Simulation summary

BNH3F3 (Pbca) was studied in r²SCAN+rVV10, where its volume equals 9 Å³/atom. In the lab, it shows a volume of 9.33 Å³/atom (diffraction).
Within r2SCAN, Sr3Zn4Sn4 (Immm) is found to have a volume of 26 Å³/atom.
TaFeB3 (Cmcm) was studied in r2SCAN, where its volume equals 9 Å³/atom.
Rb2TcCl6 (Fm-3m) was studied in r²SCAN+rVV10, where its volume equals 27 Å³/atom.
Within r²SCAN+rVV10, TlBa2InI6 (R3) is found to have a volume of 50 Å³/atom.
Within r²SCAN+rVV10, C8H10BLiO10 (P-1) is found to have a volume of 10 Å³/atom.
Within r2SCAN, Sr4Ag3Zn (Pmm2) is found to have a volume of 32 Å³/atom.
Within r²SCAN+rVV10, FrBaAsSe4 (P2_1/m) is found to have a volume of 34 Å³/atom.